Computed values

At the PET-OMat-S (machine-learned potential) level, AsIn2P [R-3m] shows a G_VRH of 26.31 GPa, a Young's modulus (Voigt–Reuss–Hill average) of 66.62 GPa, an elastic stiffness constant C11 of 84.22 GPa, an elastic stiffness constant C12 of 30.56 GPa, an elastic stiffness constant C13 of 23.26 GPa and an elastic stiffness constant C33 of 105.8 GPa.
According to GGA-PBEsol, Cu3In [Pm-3m] (on the lattice of Cu3Al) has a ρ(300 K) of 3 μΩ·cm.
According to r²SCAN, Hg2Te3Zn [Imm2] has a lowest zone-centre optic mode frequency (negative when imaginary) of 21.40 cm^-1, a directionally averaged lattice thermal conductivity κ_L at 300 K of 1.189 W/m·K and a mean phonon thermal conductivity κ_ph at 300 K, excluding phonon-isotope scattering of 1.193 W/m·K.
At the GGA-PBEsol level, trirutile Bi2MgO6 (+1% biaxial strain in the (001) plane, other dimensions held) (remark: without LO-TO splitting) shows an ω_max(Γ) of 623 cm^-1.
At the r²SCAN+D3(BJ) level, Cl3Hg2I [Pmm2] shows a V/N of 30 Å³ per atom.
According to PET-OMat-S (machine-learned potential), Sr2La2NaLiS2Se4 [Amm2] has an incompressibility of 39 GPa.
At the HSE06 level, Cd4Hg2S3Se2Te [C2] shows a theoretical density of 6.030 g/cm3, a mean nearest-neighbour distance of 2.600 Å, a unit-cell edge length a of 6.105 Å, a b lattice parameter of 18.21 Å, a c-axis length of 6.105 Å and a β angle of the conventional unit cell of 90.04 °.
According to LDA, CrMnNb2 [Fm-3m] (on the lattice of Nb2CrRu) has a density of states within about 0.2 eV of the Fermi energy of 0.801 states/eV per atom and a highest spin magnetic moment among all atomic sites of 0.000 Bohr magnetons.
At the r²SCAN level, RuScZn2 [I4/mmm] (on the lattice of YRuZn2) shows a mean nearest-neighbour distance of 2.858 Å and a mean distance between the scandium site and the 12 closest atoms of 2.871 Å.
At the TASK level, AlCoMn2 [F-43m] (remark: doubtful: the run may have ended in a false, metastable or unconverged electronic or spin state) shows a highest spin magnetic moment among all atomic sites of 3.770 Bohr magnetons.
According to PET-MAD-S 1.6 (machine-learned potential), Hg3ZnS3Te [R3m] has a lowest zone-centre optic mode frequency (negative when imaginary) of 10.22 cm^-1.
At the optB88-vdW level, Cd2STe4Zn3 [R3m] shows a ΔH_f of -0.5 eV per atom.
At the r²SCAN level, AuHfInZn [F-43m] shows a theoretical density of 12.42 g/cm3, a mean nearest-neighbour distance of 2.890 Å, a unit-cell edge length a of 6.674 Å and a mean distance between the hafnium site and the 8 closest atoms of 2.890 Å.
At the PET-OMAD-S (machine-learned potential) level, Na4Ca4AsP3 [P-43m] shows a transverse wave speed c_T in a polycrystalline solid of 3.034 km/s and a Debye temperature (elastic) of 340.8 K.
According to r²SCAN+rVV10, TaIrCu [Imm2] has a computed band gap of 0.0 eV.
According to SevenNet-l3i5 (machine-learned potential), CdCu2S2Se2Ti [Fmm2] has a ΔH_f of -0.6 eV per atom.
According to PBEsol+U+SOC, CrAlH6 [R-3] has a magnetization M of 0.4 μB/atom.
According to GGA-PBEsol, BHg2KS2Se2 [Pmn21] has a theoretical density of 5.994 g/cm3, a mean nearest-neighbour distance of 2.258 Å, a unit-cell edge length a of 9.399 Å, a b lattice parameter of 6.228 Å, a c-axis length of 6.372 Å and a mean distance between the potassium site and the 4 closest atoms of 3.093 Å.
At the PET-MAD-S 1.6+D3(BJ) (machine-learned potential) level, 3R-WS2 [R3m] shows a V/N of 18 Å³ per atom. Measurements on it find a volume of 17.74 Å³/atom (diffraction).
According to r²SCAN+D3(BJ), Bi2Cu2O2SSe [P4mm] (-2.4% uniaxial strain along [001]) has a V/N of 16 Å³ per atom.
According to GGA-PBEsol, YInSTe [R3m] has a lowest zone-centre optic mode frequency (negative when imaginary) of 58.79 cm^-1, an average ε_∞ of 11.65, a c-axis phonon thermal conductivity κ_ph at T = 300 K of 0.887 W/m·K and a long-wavelength index of refraction (isotropic average) of 3.413.
According to revTPSS, Al3BP4 [Amm2] has a computed band gap of 1.0 eV.
According to GGA-PBEsol, InPdPtZr [Imm2] has a density of states within about 0.4 eV of the Fermi energy of 0.574 states/eV per atom and a max. Γ phonon freq. (computed cell) of 189.2 cm^-1.
At the GGA-PBEsol level, AsBaH [R3m] shows a V/N of 25 Å³ per atom.